First-principles data

* face-centered cubic Mg: DFT (PBE) density of states within about 0.2 eV of the Fermi level 0.475 states/eV per atom, mean Fermi velocity 11.43 10⁵ m/s, shear modulus (Hill average) 14.78 GPa, Young's modulus (Hill average) 38.92 GPa, elastic constant C11 45.40 GPa, elastic constant C12 30.52 GPa [measured: Mg (A3, P63/mmc): shear modulus 17.3 GPa (298 K); Mg (hcp, P63/mmc): Young's modulus 45 GPa (298 K)]
* MgNiZn [Imma, #74], P = 12 GPa: DFT (PBEsol) density of states within about 0.2 eV of the Fermi level 0.407 states/eV per atom
* TlSe [F-43m, #216]: LDA (VWN) density of states within about 0.2 eV of the Fermi level 0.681 states/eV per atom, mean Fermi velocity 4.235 10⁵ m/s
* In3AlGaN2Sb3 [Cm, #8]: DFT-LDA density of states within about 0.2 eV of the Fermi level 0.186 states/eV per atom
* FeB-type HfSi: DFT-LDA density of states within about 0.2 eV of the Fermi level 0.220 states/eV per atom
* TiMnPb2Si2 [C2/m, #12]: DFT (PBEsol) density of states within about 0.2 eV of the Fermi level 0.697 states/eV per atom, spin polarisation near the Fermi level -26.77 %, largest spin moment on one atom 3.510 μB
* body-centered cubic Co: r2SCAN meta-GGA density of states within about 0.2 eV of the Fermi level 0.952 states/eV per atom, mean Fermi velocity 4.951 10⁵ m/s, spin polarisation near the Fermi level -71.81 %, largest spin moment on one atom 2.027 μB [measured: Co (Im-3m): ordered moment 1.7 μB (film, for Co)]
* HfN [Fm-3m], on the lattice of NbN: DFT-LDA density of states within about 0.2 eV of the Fermi level 0.264 states/eV per atom, mean Fermi velocity 12.21 10⁵ m/s